hybrid DFT (HSE06) predicts that PbVOF5 in Pbcm has a computed VBM–CBM gap of 3.65 eV. DFT (r2SCAN) gives Sr3CaAu2 in C2/m a computed VBM–CBM gap of 0.00 eV. DFT (r2SCAN) predicts that La2TiCo16 in R3m has a computed VBM–CBM gap of 0.00 eV. hybrid DFT (HSE06) gives pyrite-type palladium disulfide in Pa-3 a computed VBM–CBM gap of 0.00 eV. In the lab, PdS2 (Pbca) shows a band gap of 0.8 eV (powder, upper end of quoted experimental range 0.7-0.8 eV). DFT (r2SCAN) predicts that SrCu5In2 in Immm has a computed VBM–CBM gap of 0.00 eV. r²SCAN+rVV10 gives Tl2Cu3FeTe4 in C222 a computed VBM–CBM gap of 0.10 eV. hybrid DFT (HSE06) gives Tl2NpCl6 in P21/c a computed VBM–CBM gap of 3.34 eV. hybrid DFT (HSE06) gives Ca2VO4Cl in Pbcm a computed VBM–CBM gap of 4.93 eV.